Calculated properties

[PBE0@PBE] monoclinic MoWTe4 (molybdenum tungsten telluride) in #12, sheet, 4 layers thick: E_vac − E_CBM = 3.3 eV
[HSE06@PBE] orthorhombic HfZrO4 (hafnium zirconium oxide) in #59, (010)-oriented surface, 3.6-Å-thick slab: E_vac − E_CBM = 1.9 eV
[PBE] CoCl2 (cobalt chloride), sheet: E_vac − E_CBM = 5.9 eV
[PBE] (110) zinc-blende GaSb surface in #216, 8.6-Å-thick slab: E_vac − E_CBM = 3.8 eV; vs experimental value: electron affinity = 4.06 eV (single crystal, (110) face, photoelectric threshold minus gap)
[PBE] hexagonal LiCuS (lithium copper sulfide) in #194, (11-20)-oriented surface, 5.8-Å-thick slab: E_vac − E_CBM = 3.4 eV
[HSE03] cubic Li3As (lithium arsenide) in #225, (110)-oriented surface, 15.2-Å-thick slab: E_vac − E_CBM = 2.7 eV
[HSE06@PBE] (100) alpha-CdO4S surface, 9.8-Å-thick slab: E_vac − E_CBM = 4.1 eV
[PBE0@PBE] InGa3P4 in Cm, (010) surface, 7.8 Å film: E_vac − E_CBM = 3.5 eV
[PBE+D3] (11-20) hexagonal Li3P surface in #194, 6.3-Å-thick slab: E_vac − E_CBM = 3.3 eV
[PW91] LiAlO2 in P41212, (001) surface, 9.4 Å film: E_vac − E_CBM = 2.6 eV
[PBEsol] rhombohedral In2Al3As5 (indium aluminum arsenide) in #160, (11-20)-oriented surface, 8.3-Å-thick slab: E_vac − E_CBM = 4.1 eV
[HSEsol] monoclinic TiS3 (titanium sulfide) in #11, sheet, layer count 1: E_vac − E_CBM = 4.8 eV
[PBE] (010) PbCl2-type CaF2 surface, 7.3-Å-thick slab: E_vac − E_CBM = 1.4 eV
[PBE+D3] GaAlP2 in R3m, (11-20) surface, 7.8 Å film: E_vac − E_CBM = 4.2 eV
[PBE+D3(BJ)] (100) α-cristobalite O2Si surface in #96, 7.5-Å-thick slab: E_vac − E_CBM = 2.3 eV; vs experimental value: O2Si (amorphous): electron affinity = 0.9 eV (300 K, approximate)
[r2SCAN] (11-20) alpha-GeTe surface, 12.5-Å-thick slab: E_vac − E_CBM = 4.0 eV; vs experimental value: GeTe (R3m): electron affinity = 4.2 eV (2e+20 carriers per cm³, from Al-Al2O3-GeTe junction, tunnelling)
[r2SCAN] As2Se3, neutral selenium monovacancy (site 1 of 3) in a sheet, cell size N_atoms = 30 (remark: doubtful): E_vac − E_CBM = 4.4 eV
[PBE] (110) rock-salt HLi surface, 5.6-Å-thick slab: E_vac − E_CBM = 0.9 eV
[HSEsol] rhombohedral MgZn4S5 (magnesium zinc sulfide) in #160, (11-20)-oriented surface, 5.8-Å-thick slab: E_vac − E_CBM = 3.0 eV
[vdW-DF-cx] (10-10) hexagonal GaN surface, 11.2-Å-thick slab: E_vac − E_CBM = 4.4 eV; vs experimental value: electron affinity = 4.06 eV ((10-10) face, scanning tunnelling spectroscopy in vacuum)
[PBEsol] Ce2ZrO6 in P-3m1, (10-10) surface, 13.0 Å film: E_vac − E_CBM = 3.6 eV
[PBE] InAs (indium arsenide), (110) film, ~11 Å thick, outermost As replaced by Sb: E_vac − E_CBM = 4.1 eV
[vdW-DF-C09] tetragonal BaSrHf2O6 (barium strontium hafnium oxide) in #121, (100)-oriented surface, 11.7-Å-thick slab: E_vac − E_CBM = 1.9 eV
[PBEsol] (11-20) trigonal Cd2SeTe surface in #156, 4.4-Å-thick slab: E_vac − E_CBM = 3.3 eV
[PBE+D3] Sb2S3 in R-3m, sheet, 1 layer: E_vac − E_CBM = 5.4 eV
[rVV10] Na3ClI2 in P-3m1, (11-20) surface, 8.8 Å film: E_vac − E_CBM = 2.7 eV
[PBE] Ga2AsSb in R3m, (11-20) surface, 8.3 Å film: E_vac − E_CBM = 3.9 eV
[PBE] orthorhombic SrZrO3 (strontium zirconium oxide) in #62, (100)-oriented surface, 5.9-Å-thick slab: E_vac − E_CBM = 1.8 eV
[LDA] wurtzite GaP in P63mc, (11-20) surface, 7.7 Å film: E_vac − E_CBM = 4.1 eV; vs experimental value: GaP (F-43m): electron affinity = 3.61 eV
[HSE06@PBE] MgGeN2 in P3m1, (11-20) surface, 6.4 Å film: E_vac − E_CBM = 3.7 eV
[r2SCAN] orthorhombic ScAlN2 (scandium aluminum nitride) in #33, (010)-oriented surface, 13.7-Å-thick slab: E_vac − E_CBM = 1.7 eV
[LDA] trigonal SSeSn in #156, sheet, 5 layers thick (remark: doubtful): E_vac − E_CBM = 5.8 eV